First-principles data

DFT (PBEsol) gives Co2PtNi2 (space group R3m) (-1.2% biaxial strain in the (0001) plane) a calculated band gap of 0.00 eV.

B3PW91 gives Ge4SSe2Te (space group Pm) (uniaxial strain ε = -0.75% along [010]) a calculated band gap of 1.49 eV.

HSE06@PBE predicts that AlB3N3P (space group Pmm2) has a calculated band gap of 2.29 eV.

DFT (PBE) gives KScHf2O6 (space group P4/mmm) a calculated band gap of 1.83 eV.

DFT (PBEsol) gives Li3Ga2 (space group R-3m) a calculated band gap of 0.00 eV.

DFT (r2SCAN) gives PbHg6S7 (space group R3m) (remark: doubtful: the gap is so narrow that the bands may be crossed or inverted) a calculated band gap of 0.14 eV.

PBE+D3(BJ) predicts that W4Se5Te3 (space group P3m1) (ε = -1.5% along [1-100], all other strain components zero) has a calculated band gap of 0.59 eV.

DFT (LDA) gives Mg2GeZnO4 (space group P4/mmm) a calculated band gap of 0.00 eV.

rSCAN gives Hf3SiCN3 (space group P4mm) a calculated band gap of 0.00 eV.

DFT (PBEsol) gives Sr2ZrPbO6 (space group P4/mmm) (fixed Sr2ZrRuO6 cell) a calculated band gap of 1.37 eV.

DFT (PBEsol) predicts that Cd7ZnSe8 (space group P3m1) (applied [11-20]–[0001] shear of +1.2%) has a calculated band gap of 0.53 eV.

hybrid DFT (HSE06) gives a sheet of Hf3S5Se (+0.75% biaxial strain in its plane) a calculated band gap of 1.95 eV.

PBEsol+D3(BJ) predicts that AlB3N4 (space group Imm2) has a calculated band gap of 2.35 eV.

In experiments on Ba2ZrTiO6 (alloy, Pm-3m), the band gap is 3.3 eV (diffuse reflectance). HSEsol predicts that Ba2ZrTiO6 (space group P4/mmm) has a calculated band gap of 3.28 eV.

DFT (PBEsol) gives Sc4HfZrO10 (space group Amm2) a calculated band gap of 4.49 eV.

r²SCAN+rVV10 gives SnGeO4 (space group Cc) (fixed SnSiO4 cell) a calculated band gap of 3.19 eV.